{"formula": "NiRuAl3", "sg": "Cmcm", "xc": "OFR2", "mean density of states in a window of roughly ±0.4 eV centred on EF [states/eV per atom]": 0.500}
{"formula": "K2CdSnI6", "sg": "R3", "case": "+2% (0001) biaxial strain, out-of-plane dimension fixed", "xc": "HSE06", "calculated minimum vertical band gap [eV]": 2.391, "direction-averaged hole mass mh (harmonic mean) [m_0]": 0.883, "strain energy per atom [meV atom⁻¹]": 3.595, "⟨σ∥⟩ (tension positive) [GPa]": 0.615}
{"formula": "USn", "sg": "R-3m", "case": "+0.8% [0001] uniaxial strain", "xc": "MACE-MPA-0 (machine-learned potential)", "remark": "without LO-TO splitting", "highest-frequency Γ mode without LO–TO splitting [1/cm]": 138}
{"formula": "Ge6Se5Te", "sg": "C2/m", "case": "[010] axis strained by +1%, remaining dimensions unchanged", "xc": "BEEF-vdW", "strain energy per atom [meV atom⁻¹]": 0.622, "uniaxial stress (tension positive) [GPa]": 0.860}
{"formula": "PbNi2F6", "sg": "P-31m", "xc": "r²SCAN", "remark": "doubtful", "direction-averaged hole mass mh (harmonic mean) [m_0]": 2.298}
{"formula": "Al2B2P3As", "sg": "P3m1", "xc": "PET-OMAD-S (machine-learned potential)", "E_form [eV per atom]": -0.15}
{"formula": "fcc argon", "sg": "Fm-3m", "case": "at p = 6 GPa", "xc": "r2SCAN+D3(BJ)", "density ρ [g/cm3]": 2.739, "experimental value": "Ar (solid, Fm-3m) at ambient pressure: density = 1.77 g/cm³ (solid)"}
{"formula": "ZrNbMo2Si2", "sg": "Pmn2_1", "xc": "r²SCAN", "B0 [GPa]": 205}
{"formula": "Sc4GaC2Bi", "sg": "P-6m2", "xc": "r²SCAN", "B0 [GPa]": 96}
{"formula": "TaNbSi2P2", "sg": "Pm", "xc": "PBEsol", "remark": "doubtful: the cell's symmetry or starting geometry may have kept it from a lower structure", "E_form [eV per atom]": -0.42}
{"formula": "IrNiSi", "sg": "P4/nmm", "xc": "LDA", "mean density of states in a window of roughly ±0.2 eV centred on EF [states/eV per atom]": 0.758}
{"formula": "PtGe3SSe3", "sg": "Cm", "xc": "PBEsol", "average volume per atom [A^3/atom]": 22.1}
{"formula": "magnesium orthostannate", "sg": "C2/m", "xc": "MVS", "calculated bandgap energy [eV]": 3.56}
{"formula": "keatite (silica)", "case": "+1.5% [001] uniaxial strain", "xc": "CHGNet 0.3.0 (machine-learned potential)", "strain energy per atom [meV atom⁻¹]": 0.383, "uniaxial stress (tension positive) [GPa]": 0.683}
{"formula": "C4H10N4Se2", "sg": "P-1", "case": "at 4 GPa", "xc": "rev-vdW-DF2", "electron effective mass m* [m_0]": 2.22}
{"formula": "infinite-layer LaNiO2", "xc": "r2SCAN+SOC", "mean density of states in a window of roughly ±0.2 eV centred on EF [states/eV per atom]": 0.125, "maximum magnitude of the site-projected orbital moment [μ_B]": 0.065}
{"formula": "Co2Zn2Ni3", "sg": "R3m", "xc": "PBEsol", "remark": "doubtful", "mean density of states in a window of roughly ±0.2 eV centred on EF [states/eV per atom]": 0.983, "spin polarization near the Fermi level [%]": -61.94}
{"formula": "tetragonal perovskite potassium niobate", "case": "under biaxial strain of +2% in the (110) plane", "xc": "PBEsol", "average volume per atom [A^3/atom]": 13.1, "experimental value": "unstrained KNbO3 (P4mm): volume = 12.98 Å³/atom (diffraction)"}
{"formula": "Rb2KNaCu2Sb2", "sg": "Pm", "case": "constrained to the Rb2KNaCu2As2 lattice", "xc": "HSE06", "calculated bandgap energy [eV]": 1.64}
{"formula": "Lu5BiSe4", "sg": "Immm", "case": "constrained to the Sc5BiSe4 lattice", "xc": "PBEsol", "Debye temperature from elastic constants [K]": 241.2}
{"formula": "Cu3Ag", "sg": "Pm-3m", "case": "constrained to the Pt3Ag lattice", "xc": "SCAN", "mean density of states in a window of roughly ±0.2 eV centred on EF [states/eV per atom]": 0.356, "⟨vF⟩ [10⁵ m/s]": 9.436}
{"formula": "CdInPS", "sg": "R3m", "xc": "PBEsol", "average volume per atom [A^3/atom]": 25.1}
{"formula": "TiWMoCo", "sg": "Imm2", "xc": "vdW-DF-cx", "magnetic moment [Bohr magnetons per atom]": 0.32}
{"formula": "AuRhO2", "sg": "R-3m", "case": "strained +3.6% in shear between [1-100] and [0001]", "xc": "HSE06", "remark": "doubtful", "calculated minimum vertical band gap [eV]": 3.001}
{"formula": "VPd3", "sg": "Pm-3m", "case": "under biaxial strain of +1% in the (001) plane", "xc": "r2SCAN-L", "remark": "doubtful", "⟨vF⟩ [10⁵ m/s]": 2.527}
{"formula": "KHfCl3", "sg": "P6_3/mmc", "xc": "TM", "E_form [eV per atom]": -1.62}
{"formula": "C8H6N2O2Te4", "sg": "P-1", "case": "at 4 GPa", "xc": "rVV10", "remark": "doubtful: the cell isn't fully relaxed", "mean density of states in a window of roughly ±0.4 eV centred on EF [states/eV per atom]": 0.070}
{"formula": "HfSe2", "sg": "Pca21", "xc": "PBEsol", "average volume per atom [A^3/atom]": 22.1}
{"formula": "NaMgYI6", "sg": "P312", "xc": "SevenNet-l3i5+D3(BJ) (machine-learned potential)", "stiffness matrix element C44 [GPa]": 7.31, "Poisson's ratio νH in the Hill approximation": 0.337, "polycrystalline P-wave velocity [km s⁻¹]": 2.673, "polycrystalline transverse sound velocity [km s⁻¹]": 1.326, "Debye temperature from elastic constants [K]": 132.7}
{"formula": "V3Ni4", "sg": "I4/mmm", "xc": "MACE-MPA-0 (machine-learned potential)", "E_form [eV per atom]": -0.15}
{"formula": "Mg5HgS4Se2", "sg": "P3m1", "case": "under biaxial strain of -1.5% in the (11-20) plane", "xc": "LDA", "electron effective mass m* [m_0]": 0.20}
{"formula": "Hf4NbC4", "sg": "I4/m", "xc": "OFR2", "calculated bandgap energy [eV]": 0.00}